DFT results

## B3 titanium monocarbide, neutral Ti self-interstitial, calculated in a cell of 54 atoms
HSEsol results
remark: doubtful: the moment doesn't fit the electron count, so bands are partly filled on this k-mesh
calculated widest DOS gap near the Fermi level E$_{F}$: 0.314 eV
calculated HOMO-LUMO gap: 0.000 eV
total spin moment per cell: 3.75 μ_B
maximum local spin moment: 0.426 μ_B

## ScCuSi [P-62m]
PET-OMAD-S (machine-learned potential) results
atomic volume: 15.1 A^3/atom

## MgAg$_{3}$ [#44]
GGA-PBE results
mass density: 7.971 g/cc
average nearest-neighbor distance ⟨d$_{NN}$⟩: 2.907 Å
lattice parameter a: 3.068 Å
lattice constant b: 9.521 Å
unit cell dimension c: 4.962 Å
mean Mg–neighbor distance (12 nearest neighbors): 2.952 Å

## CdMnTe$_{2}$ [#160], (11$\bar{2}$0) surface plane, 4.6 Å slab
vdW-DF2 results
remark: not the ground state
maximum local spin moment: 4.677 μ_B

## Y$_{3}$Au$_{2}$ [#127], neutral Au vacancy, calculated in a cell of 30 atoms
GGA-PBEsol results
mean outward NN displacement Δr around the defect: 0.010 Å
maximum host-atom displacement Δr$_{max}$: 0.118 Å

## Hf4CN3 [Cmmm], Mo substituting for Hf (next to 2 C and 4 N), 1 in 16
r²SCAN results
electronic density of states near the Fermi level (within about 0.4 eV): 0.243 states/eV per atom

## NbRuAl$_{2}$ [#119], Ag dopant on a Ru site, 1 in every 8 substituted
GGA-PBEsol results
substitutional energy: 1.51 eV

## Ge2SnSi3N8 [Cm]
PW91 results
remark: doubtful: it includes the strain energy of another functional's geometry
ΔE$_{mix}$ vs. R3m GeSi$_{2}$N$_{4}$ and R3m GeSn$_{2}$N$_{4}$: 111.7 meV per atom

## ordered LuAl$_{0.5}$Ga$_{0.5}$O$_{3}$ [#146]
MACE-MPA-0 (machine-learned potential) results
atomic volume: 11.0 A^3/atom

## ZrGeTe$_{4}$ [#36]
r²SCAN results
calculated minimum direct band gap: 0.481 eV

## NbMoS4 [P-6m2]
PBE+D3(BJ) results
electronic density of states near the Fermi level (within about 0.4 eV): 0.362 states/eV per atom

## hexagonal nickel(II) selenide
PET-OMat-S (machine-learned potential) results
atomic volume: 15.4 A^3/atom
lab value: volume 15.55 Å³/atom (diffraction)

## boron monophosphide (BP) [#194], atomically thin sheet, thickness of 2 layers
HSE results
remark: doubtful: the k-points may have missed a band edge, or a crossing of bands
E$_{vac}$ − E$_{VBM}$: 5.52 eV

## GaNbO4 [Cmmm]
r²SCAN results
atomic volume: 10.9 A^3/atom
lab value: GaNbO4 (C2): volume 12.59 Å³/atom (diffraction)

## ordered Si$_{0.25}$Ge$_{0.75}$ [#44], (010) surface plane, 19.6 Å thick hydrogen-passivated film
HSE results
E$_{vac}$ − E$_{VBM}$: 4.58 eV

## B$_{6}$P$_{5}$N, atomically thin sheet
MACE-MPA-0+D3(BJ) (machine-learned potential) results
average in-plane Young's modulus of the sheet: 99.66 N/m

## B3N2P [P3m1]
revPBE results
electronic density of states near the Fermi level (within about 0.4 eV): 0.053 states/eV per atom

## iron palladium (FePd) [#166]
GGA-PBE results
electronic density of states near the Fermi level (within about 0.2 eV): 0.921 states/eV per atom
mean carrier speed at the Fermi energy: 3.691 10⁵ m/s
spin polarization around the Fermi energy: -69.83 %
maximum local spin moment: 2.932 μ_B
lab value: FePd (CuAu type, P4/mmm): ordered moment 2.9 μB (for Fe, ordered state)

## tetragonal BaNi$_{2}$As$_{2}$ [#139], (100) surface plane, 6.1 Å slab
GGA-PBEsol results
γ$_{surf}$: 0.91 J/m²

## ordered Hf$_{0.5}$Zr$_{0.5}$C [#166], (11$\bar{2}$0) surface plane, 6.6 Å slab
GGA-PBE results
remark: doubtful
electronic density of states near the Fermi level (within about 0.2 eV): 0.244 states/eV per atom

## ordered In$_{0.5}$Ga$_{0.5}$Se [#164], atomically thin sheet, thickness of 3 layers
r2SCAN+D3(BJ) results
remark: doubtful
E$_{vac}$ − E$_{CBM}$: 4.57 eV

## TiMo$_{3}$CN$_{3}$ [#156], W dopant on a Mo site (site 1 of 3), 8.33% W doping
r²SCAN results
lattice parameter a: 2.878 Å
unit cell dimension c: 11.32 Å
average nearest-neighbor distance at the 6-coordinate dopant site: 2.120 Å
change in average atomic volume: 0.312 %

## ordered W$_{0.5}$Mo$_{0.5}$Se$_{2}$ [#51], atomically thin sheet, thickness of 2 layers
PBE+D3(BJ) results
conduction-band effective mass: 0.69 mₑ

## Ca$_{2}$OsH$_{6}$ [#225], (111) surface plane, 12.4 Å slab
GGA-PBEsol results
γ$_{surf}$: 0.59 J/m²